Task: estimate the DFT-PBEsol result for NiZrGe2Si2 (C2, no. 5).
Answer: density 6.309 g/cm³, mean distance to the nearest neighbour 2.615 Å, lattice constant a 4.926 Å, lattice constant b 8.364 Å, lattice constant c 5.079 Å and β of the conventional cell 117.9 °

Q: What does DFT-PBE give for AlTi (P-6m2, no. 187)?
A: The density is 3.717 g/cm³, the mean distance to the nearest neighbour is 2.855 Å, the lattice constant a is 2.886 Å, the lattice constant c is 4.635 Å and the shortest distance from Al to another atom is 2.855 Å.
When AlTi (P4/mmm) is measured, the density is 3.91 g/cm³.

Task: estimate the DFT-PBEsol result for RbHClF (Ima2).
Answer: density 2.751 g/cm³, mean distance to the nearest neighbour 1.705 Å, lattice constant a 7.884 Å, lattice constant b 6.591 Å, lattice constant c 6.547 Å and mean distance from the Rb site to its 12 nearest neighbours 3.304 Å

Task: estimate the DFT-PBE result for NbY3O7 (Cmmm, no. 65).
Answer: density 5.211 g/cm³, mean distance to the nearest neighbour 2.103 Å, lattice constant a 7.410 Å, lattice constant b 10.61 Å, lattice constant c 3.824 Å and mean distance from the Y site to its first shell of neighbours 2.378 Å

Q: What does DFT-PBEsol give for Na6Se5O (P3, no. 143)?
A: The density is 3.115 g/cm³, the mean distance to the nearest neighbour is 2.453 Å, the lattice constant a is 7.796 Å, the lattice constant c is 5.558 Å and the mean distance from the Se site to its first shell of neighbours is 2.413 Å.

Task: estimate the DFT-PBEsol result for MnTiBa2O6 (Fm-3m, no. 225) (remark: not the ground state).
Answer: density 6.537 g/cm³, mean distance to the nearest neighbour 2.105 Å, lattice constant a 7.836 Å and mean distance from the Ba site to its 12 nearest neighbours 2.770 Å

Task: estimate the DFT-r2SCAN result for Ba2CaPb3O9 (P-3m1).
Answer: density 7.740 g/cm³, mean distance to the nearest neighbour 2.290 Å, lattice constant a 6.030 Å, lattice constant c 7.360 Å and mean distance from the Pb site to its 6 nearest neighbours 2.131 Å

Q: What does DFT-PBEsol give for InAl3P4 (P-43m, no. 215)?
A: The density is 3.077 g/cm³, the mean distance to the nearest neighbour is 2.395 Å, the lattice constant a is 5.567 Å and the mean distance from the Al site to its 4 nearest neighbours is 2.378 Å.

Task: estimate the DFT-r2SCAN result for ZrSe (P63/mmc, no. 194).
Answer: density 7.070 g/cm³, mean distance to the nearest neighbour 2.754 Å, lattice constant a 3.528 Å, lattice constant c 7.418 Å and mean distance from the Se site to its 6 nearest neighbours 2.754 Å

Q: What does DFT-PBEsol give for Cd5HgTe6 (P3m1)?
A: The density is 6.176 g/cm³, the mean distance to the nearest neighbour is 2.811 Å, the lattice constant a is 4.586 Å, the lattice constant c is 22.56 Å and the mean distance from the Te site to its 4 nearest neighbours is 2.812 Å.

Q: What does DFT-PBEsol give for TaGe (F-43m, no. 216)?
A: The density is 8.683 g/cm³, the mean distance to the nearest neighbour is 2.507 Å, the lattice constant a is 5.789 Å and the mean distance from the Ta site to its 4 nearest neighbours is 2.507 Å.

Q: What does DFT-r2SCAN give for TaSi3C4 (P3m1, no. 156)?
A: The density is 5.752 g/cm³, the mean distance to the nearest neighbour is 1.925 Å, the lattice constant a is 3.146 Å, the lattice constant c is 21.11 Å and the mean distance from the Ta site to its 4 nearest neighbours is 2.059 Å.

Q: What does DFT-PBEsol give for TaNbN2 (P-3m1) (P-3m1 order with 12% unlike pairs)?
A: The density is 12.02 g/cm³, the mean distance to the nearest neighbour is 2.190 Å, the lattice constant a is 2.950 Å and the lattice constant c is 22.13 Å.

Task: estimate the DFT-PBE result for InSb-I.
Answer: density 5.384 g/cm³, mean distance to the nearest neighbour 2.872 Å, lattice constant a 6.633 Å and mean distance from the In site to its 4 nearest neighbours 2.872 Å
In the lab, InSb (F-43m) shows a density of 5.7751 g/cm³ (zincblende, 300 K) and a = 6.479 Å (298 K).

Task: estimate the DFT-PBE result for calcite-type AlBO3 (R-3c).
Answer: density 3.487 g/cm³, mean distance to the nearest neighbour 1.498 Å, lattice constant a 4.507 Å, lattice constant c 13.93 Å and mean distance from the Al site to its 6 nearest neighbours 1.948 Å
In experiments on it, a = 4.464, c = 13.745 Å (diffraction).

Task: estimate the DFT-PBEsol result for Mn3NiZn4 (Cmmm).
Answer: density 8.066 g/cm³, mean distance to the nearest neighbour 2.555 Å, lattice constant a 6.971 Å, lattice constant b 7.630 Å, lattice constant c 3.755 Å and mean distance from the Ni site to its 12 nearest neighbours 2.599 Å

Task: estimate the DFT-r2SCAN result for CdIn2SiO6 (P-6m2).
Answer: density 6.070 g/cm³, mean distance to the nearest neighbour 1.937 Å, lattice constant a 3.472 Å, lattice constant c 12.22 Å and mean distance from the Si site to its 5 nearest neighbours 1.856 Å

Task: estimate the DFT-r2SCAN result for ZrNb2Mo3N6 (P3m1).
Answer: density 8.444 g/cm³, mean distance to the nearest neighbour 2.198 Å, lattice constant a 2.915 Å, lattice constant c 17.34 Å and mean distance from the Zr site to its 6 nearest neighbours 2.308 Å

Task: estimate the DFT-PBEsol result for Sr2TiSnO6 (Fm-3m) (+2% uniaxial strain along [110]).
Answer: density 5.720 g/cm³, mean distance to the nearest neighbour 2.126 Å, shortest distance from O to its first shell of neighbours 1.935 Å, longest distance from O to its first shell of neighbours 2.047 Å and mean transverse strain -0.499 %

Task: estimate the DFT-PBE result for Fe2LaSi2 (I4/mmm, no. 139).
Answer: density 6.246 g/cm³, mean distance to the nearest neighbour 2.466 Å, lattice constant a 4.055 Å, lattice constant c 9.920 Å and mean distance from the Fe site to its 4 nearest neighbours 2.282 Å
Experimentally, it has a = 4.059, c = 10.163 Å (powder X-ray diffraction).

Task: estimate the DFT-r2SCAN result for GaAlSbAs (Cm, no. 8).
Answer: density 4.686 g/cm³, mean distance to the nearest neighbour 2.512 Å, lattice constant a 13.91 Å, lattice constant b 4.188 Å, lattice constant c 7.249 Å and β of the conventional cell 100.0 °

Task: estimate the DFT-PBEsol result for HfTi2ZrO8 (Pmm2).
Answer: density 5.391 g/cm³, mean distance to the nearest neighbour 1.980 Å, lattice constant a 3.875 Å, lattice constant b 3.889 Å, lattice constant c 10.08 Å and mean distance from the Zr site to its 6 nearest neighbours 2.077 Å

Task: estimate the DFT-PBE result for VC (P63/mmc, no. 194).
Answer: density 4.939 g/cm³, mean distance to the nearest neighbour 1.998 Å, lattice constant a 3.461 Å, lattice constant c 4.081 Å and mean distance from the V site to its 5 nearest neighbours 2.015 Å
When VC (Fm-3m) is measured, the density is 5700 kg/m³.

Task: estimate the r2SCAN+rVV10 result for CdPbTe2 (Cm, no. 8).
Answer: density 6.963 g/cm³, mean distance to the nearest neighbour 2.874 Å, lattice constant a 12.99 Å, lattice constant b 4.492 Å, lattice constant c 4.697 Å and β of the conventional cell 90.47 °